Simulation summary

According to vdW-DF2, InB2N3 (P6_3/m, #176) (at a pressure of 3 GPa) has a V/N of 11.5 Å³/atom. According to MACE-MPA-0 (machine-learned potential), CuTl2Cl2Br2 (I4/mmm, #139) ((110) plane strained biaxially by +2%) has a V/N of 30.3 Å³/atom. At the GGA-PBEsol level, SnHg3Pb2S6 (P3m1, #156) shows a V/N of 22.5 Å³/atom. According to r2SCAN meta-GGA, ordered Ga0.4Sc0.6N (I4/mmm, #139) has a V/N of 10.8 Å³/atom. According to GGA-PBEsol, ordered CuTe0.25Se0.25S1.5 (P1, #1) (remark: doubtful: it relaxed to a cell whose proportions differ from the given one's by over 8%) has a V/N of 18.8 Å³/atom. At the WC level, Ge3NbO8 (Cmmm) shows a V/N of 9.7 Å³/atom. At the r2SCAN meta-GGA level, ZrS (P6_3mc, #186) shows a V/N of 21.8 Å³/atom. As measured, ZrS (P4/nmm) has a volume of 19.88 Å³/atom (diffraction). According to r2SCAN meta-GGA, Pd2In3 (P-3m1) (+2.4% biaxial strain in the (0001) plane) has a V/N of 20.7 Å³/atom.